First-principles data

According to LDA, Al2BiSbO8 (No. 65) has a volume of 10 Å³/atom.
At the r2SCAN+D3(BJ) level, 3R-MoSe2 (No. 160) (-1.2% equibiaxial strain in (0001)) shows a volume of 20 Å³/atom.
According to MS-PBEl, K4OI2 (I4/mmm) has a volume of 38 Å³/atom.
At the GFN1-xTB (tight binding) level, PbTe (No. 194) (-1.6% strain applied along the [11-20] axis) shows a volume of 30 Å³/atom. Experimentally, unstrained PbTe (Fm-3m) has a volume of 33.60 Å³/atom (diffraction).